Calculated properties

When Na2ScInCl6 (space group R3, no. 146) (at the lattice parameters of Na2ScInBr6) is calculated with r²SCAN (remark: without LO-TO splitting), the ω_max(Γ) is 265 cm^-1. We ran PET-MAD-S 1.6 (machine-learned potential) on Ti2NbCu6 (space group P6/mmm, no. 191) and found that its incompressibility is 132 GPa. We ran GGA-PBEsol on TaAsO5 (space group P4/nmm, no. 129) (-2.4% strain applied along the [110] axis) and found that its mean atomic volume is 12.7 A^3/atom. We ran GGA-PBEsol on Fr5CuO2Po (space group P4/mmm, no. 123) (+0.5% strain applied along the [110] axis) (remark: doubtful: the gap is so narrow that the bands may be crossed or inverted) and found that its theoretical lowest direct bandgap is 0.149 eV. When CuSc4AlTe8 (space group P-42m, no. 111) (at the lattice parameters of CuIn4AlTe8) is calculated with mTASK, the theoretical band-gap energy is 1.78 eV. We ran HSE on Mo2Si3C5 (space group R3m, no. 160) and found that its mean atomic volume is 11.1 A^3/atom. When Zr2Ag2AlGa (space group P-6m2, no. 187) is calculated with SevenNet-l3i5 (machine-learned potential), the mean atomic volume is 18.6 A^3/atom. When Mg2ZrO4 (space group Imma) is calculated with AM05, the theoretical band-gap energy is 3.84 eV. We ran MACE-MPA-0 (machine-learned potential) on ZrWN (space group P31m) (remark: without LO-TO splitting) and found that its ω_max(Γ) is 418 cm^-1. When Hf2RuTiO8 (space group Cmmm, no. 65) (at the lattice parameters of Hf2ZrTiO8) is calculated with HSE, the max. atomic spin moment m_s is 1.623 μ_B. When Bi2Sn3P6 (space group R3m, no. 160) (at the lattice parameters of Bi2Sn3As6) is calculated with r²SCAN, the near-Fermi-level density of states (DOS, window half-width ≈ 0.4 eV) is 0.223 states/eV per atom. When TiNb2WN4 (space group Pmm2, no. 25) is calculated with GGA-PBEsol, the elastic Debye temperature θ_D is 717.2 K. When SrNiSeO6 (space group P312, no. 149) (under 4 GPa) is calculated with HSE, the theoretical lowest direct bandgap is 3.187 eV. We ran DD-RSH-CAM on chalcopyrite CuGaSe2 (space group I-42d) (+1.6% uniaxial strain along [100], other dimensions held) and found that its theoretical lowest direct bandgap is 1.709 eV. In experiments on unstrained CuGaSe2 (chalcopyrite, I-42d), the band gap is 1.73 eV (low temperature). We ran GGA-PBEsol on CsMg2Cd2As3 (space group P4mm, no. 99) and found that its ΔE_f is -0.44 eV per atom. We ran r²SCAN on TaPd2Al (space group Cmmm, no. 65) and found that its near-Fermi-level density of states (DOS, window half-width ≈ 0.4 eV) is 0.571 states/eV per atom and its highest zone-center phonon frequency of the computed cell is 327.8 cm^-1. We ran r²SCAN on K3AgCl4 (space group Cmmm, no. 65) (at the lattice parameters of K3NaCl4) (remark: without LO-TO splitting) and found that its ω_max(Γ) is 183 cm^-1. We ran GGA-PBEsol on Ti2Cu (space group P21/m, no. 11) and found that its theoretical band-gap energy is 0.00 eV. We ran HSE on Sc2InAlN4 (space group Pm, no. 6) and found that its theoretical lowest direct bandgap is 3.244 eV. We ran PET-MAD-S 1.6 (machine-learned potential) on hR24-tungsten triboride (space group R-3m, no. 166) and found that its C44 is 244.6 GPa, its Poisson's ratio (Voigt–Reuss–Hill average) is 0.186, its longitudinal wave speed c_L in a polycrystal is 7.902 km s⁻¹, its polycrystalline transverse sound velocity is 4.907 km s⁻¹ and its elastic Debye temperature θ_D is 769.9 K. When KAgCdS2 (space group P2/c, no. 13) is calculated with HSE, the theoretical band-gap energy is 2.93 eV. When KAgCdS2 (alloy, P-3m1) is measured, the band gap is 1.92 eV (diffuse reflectance). We ran HSE on CaLa2Te3 (space group P-3m1, no. 164) (remark: without LO-TO splitting) and found that its ω_max(Γ) is 167 cm^-1. When AuPd (space group I41/amd, no. 141) (at the lattice parameters of AuCu) is calculated with r²SCAN, the ⟨d_NN⟩ is 2.686 Å and the mean distance d_avg of the 12 nearest atoms from the Pd site is 2.748 Å. When Sc2SbS (space group R3m, no. 160) is calculated with PET-MAD-S 1.6 (machine-learned potential), the incompressibility is 72 GPa.